Formula  Space group  Case  lab value  Theory  Remark  net magnetization [μ_B/atom]
hexagonal VAuGa  P-62m, #189  -  -  optB86b-vdW+SOC  not the ground state  0.79
tetragonal Co4PdPt3  I4/mmm, #139  -  -  DFT (PBEsol)  -  1.11
tetragonal MnFe2Pt3  P4/mmm, #123  -  -  DFT-LDA  not the ground state  1.77
orthorhombic AlCoIrNi  Pmmm, #47  -  -  PBEsol+SOC  -  0.36
Heusler MnNi2Al  -  -  -  vdW-DF-C09  -  1.00
tetragonal FeRh2In  P4/mmm, #123  at p = 9 GPa  -  DFT (PBEsol)  -  1.04
tetragonal BaCoNiAs2  I-4m2, #119  with the lattice vectors of BaCoNiP2  -  HSE06 hybrid DFT  -  0.41
tetragonal MnCu8  I4/mmm, #139  with the lattice vectors of MnPt8  -  DFT-LDA  -  0.47
Rb2NiO2  I4/mmm  -  -  r²SCAN+rVV10  -  0.40
monoclinic AcCuF6  C2/m, #12  at p = 7.5 GPa  -  DFT-LDA  -  0.00
L12 AuNi3  -  -  Ni0.75Au0.25 (alloy, Fm-3m): saturation moment per atom 0.32 μB (quenched solid solution, from saturation magnetisation extrapolated to 0 K)  DFT (PBEsol)  -  0.41
ZrCoNiSi2  I-4m2  +1% uniaxial strain along [001]  -  AM05  -  0.00
rhombohedral Na3MnH6  R-3, #148  ε_biax = -2.4% in the (11-20) plane  -  r2SCAN meta-GGA  -  0.20
cubic Co3Si  Pm-3m, #221  ε_biax = +1.5% in the (111) plane  -  AM05  -  0.30
cubic NbCo2Zn  Fm-3m, #225  ε_biax = -1.2% in the (001) plane  -  r²SCAN+SOC  -  0.26
cubic MoCu3  Pm-3m, #221  with the lattice vectors of MoZn3  -  WC  -  0.40
Mn2CoAl  F-43m  -  saturation moment per atom 0.4875 μB (polycrystal, 5 K, SQUID)  WC  -  1.86
tetragonal ordered RhCo2Al0.5Ga2.5  I4/mmm, #139  -  -  vdW-DF2  -  0.08
monoclinic CuBi2CrO6  C2/m, #12  -  -  SOGGA  -  0.10
hexagonal NiGaO3  P6_3/mmc, #194  ε_biax = -1% in the (11-20) plane  -  HSEsol  -  0.20
cubic Mn2CoSn  F-43m, #216  -  saturation moment per atom 0.745 μB (polycrystal, 5 K, SQUID)  PBEsol+SOC  doubtful: the run may have ended in a false, metastable or unconverged electronic or spin state  1.93
orthorhombic Re2FeAl  Pmmm, #47  -  -  HSE06 hybrid DFT  -  0.70
tetragonal TiNbO4  I-4m2, #119  -2% [001] uniaxial strain  -  r2SCAN meta-GGA  -  0.11
monoclinic FeNi2Te4  C2/m, #12  (001) plane strained biaxially by +3%, remaining dimensions unchanged  -  DFT-LDA  -  0.23
CoWF6  R-3  -  -  PBEsol+SOC  -  0.13
tetragonal Mn2CoZn  P4mm, #99  at p = 5 GPa  -  LAK  -  2.12
rhombohedral PtNi3O6  R3, #146  -  -  r²SCAN+rVV10  -  0.00
orthorhombic ordered Sr0.5Ca0.5IrFeGe2  C222, #21  -  -  DFT-LDA  -  0.20
orthorhombic TaCo3  Fmmm, #69  -  -  optB88-vdW  -  0.51
trigonal MgCo3Mn6O16  P3m1, #156  -  -  r²SCAN0  not the ground state  1.04
monoclinic MgRuPb2O6  C2/m, #12  -  -  MVS  -  0.20
orthorhombic Fe5Ga  Cmmm, #65  ε_biax = +0.8% in the (001) plane  -  r2SCAN meta-GGA  -  2.19